GGA-PBE predicts that the (001) face of TaNb2C3 [I4/mmm] (13.4 Å thick) has a vacuum work function of 3.52 eV.
HSE06@PBE gives a nanosheet of HfZrSe4 [P2/c] (1-layer slab) a calculated bandgap energy of 1.39 eV.
TPSS predicts that Sb on the Ge site (site 2 of 5) in SiGe5N8 [Pm] (x_Sb = 20%) has a net spin magnetic moment per cell of 0.962 μ_B and a largest atomic spin magnetic moment of 0.298 μ_B.
PET-OMat-S (machine-learned potential) predicts that the (100) face of BaHfTe3 [Pnma] (16.1 Å thick) has a surface energy per unit area of 0.28 J/m2.
GGA-PBEsol gives Ga2Al3Sb5 [C2] a lattice parameter a of 13.73 Å, a length of lattice vector b of 6.139 Å, a c lattice constant of 9.707 Å, a crystal density of 4.760 g/cm³, an average nearest-neighbor distance ⟨d_NN⟩ of 2.653 Å and a ∠(a, c) of the conventional cell of 135.0 degrees.
WC gives a (111) film of Ag (about 7 Å thick, with Pt for the outermost Ag) a D(E) averaged from about 0.2 eV below to about 0.2 eV above E_F of 1.178 states/eV per atom.
rev-vdW-DF2 predicts that InAlN2 [R-3m] has a calculated lowest direct band-gap energy E_dir of 2.112 eV. In the lab, Al0.5In0.5N (alloy, wurtzite, P63mc) shows an optical gap of 2.56 eV (film, sputtered on sapphire, degenerate n-type 10^20-10^21 cm-3, Burstein-Moss shifted).
GGA-PBE gives the (010) face of SrZrAl2Ge2 [Imm2] (8.5 Å thick) a surface energy per unit area of 0.75 J/m2.
HSE06@PBE gives the (110) face of chalcopyrite MgSiP2 (16.2 Å thick) an electron affinity of 4.04 eV.
RPBE predicts that the (100) surface of Li2Bi2Se3S [Imm2] (14.0 Å film) has a valence band maximum below the vacuum level of 4.69 eV.
GGA-PBE predicts that a neutral N interstitial in NaLiCr2O4 [P-1] (32-atom cell, from the pure elements) has a ΔE_f of 3.54 eV.
GGA-PBEsol gives Ga on the Al site in RuAl [P4/mmm] (doped with 25% gallium and biaxially strained by +3% in the (001) plane) a lattice parameter a of 3.065 Å, a c lattice constant of 2.901 Å, a doped-site bond distance d_avg, averaged over the 14 nearest neighbours of 2.781 Å and a relative change in mean atomic volume of 0.008 %.
GGA-PBE predicts that In5GaP5Sb [P3m1] has a G_H of 29.21 GPa, an E_VRH of 74.49 GPa, a stiffness matrix element C11 of 98.84 GPa, a stiffness matrix element C12 of 34.39 GPa and a stiffness matrix element C13 of 29.69 GPa.
GGA-PBE predicts that Ge substituting for P in InGaPAs [R3m] (1 in 7) has a lattice parameter a of 4.144 Å, a c lattice constant of 20.44 Å, a doped-site bond distance d_avg, averaged over the 4 nearest neighbours of 2.556 Å and a relative change in mean atomic volume of 1.026 %.
GGA-PBEsol predicts that C on the N site (next to 3 La, 1 N and 3 Ti) in La2TiMoN4 [P-6m2] (1/16 substitution) has an energy of substitution of 2.66 eV.
GGA-PBEsol gives the (111) face of L12 Fe3Pd [Pm-3m] (6.4 Å thick) a magnetization M of 2.18 Bohr magnetons per atom.
SCAN predicts that the (11-20) face of LaYS3 [P3m1] (9.0 Å thick) has a calculated lowest direct band-gap energy E_dir of 2.688 eV. As measured, bulk LaYS3 (P21/m) has a band gap of 2.0 eV (at an unstated temperature).
r2SCAN+rVV10 predicts that nadorite (PbSbO2Cl) has a calculated bandgap energy of 2.34 eV.
PBE+D3(BJ) gives MoSeTe [P63mc] a lattice parameter a of 3.386 Å, a c lattice constant of 13.17 Å, a crystal density of 7.683 g/cm³, an average nearest-neighbor distance ⟨d_NN⟩ of 2.596 Å and an avg. interlayer spacing of 6.585 Å.
rev-vdW-DF2 predicts that Ge2SbAsTe5 [P3m1] has a lattice parameter a of 4.213 Å and a c lattice constant of 16.88 Å.
LDA gives MoRu [Pm-3m] (remark: doubtful: it includes the strain energy of another functional's geometry) a ΔE_mix vs. Im-3m Mo and Im-3m Ru of 33.03 meV per atom.
rSCAN predicts that Si substituting for P in wurtzite AlP [P63mc] (1 in 18) (remark: doubtful: the moment doesn't fit the electron count, so bands are partly filled on this k-mesh) has a net spin magnetic moment per cell of 0.778 μ_B and a largest atomic spin magnetic moment of 0.115 μ_B.
PBE+D3(BJ) gives Sb on the Se site in 1T-TiSe2 (1/18 substitution) a D(E) averaged from about 0.4 eV below to about 0.4 eV above E_F of 0.398 states/eV per atom.
GGA-PBEsol gives the (100) face of TaNbN [P4/nmm] (6.2 Å thick) an average nearest-neighbor distance ⟨d_NN⟩ of 2.097 Å, a separation of the film's two opposite outermost atomic planes of 4.849 Å and a shortest interatomic distance of 2.016 Å.